Calculated properties

Compound; Symmetry; Theory; Average volume per atom [Å3/atom]; experiment
tetragonal Ga4Na; I4/mmm, No. 139; r²SCAN; 20; volume = 20.17 Å³/atom (diffraction)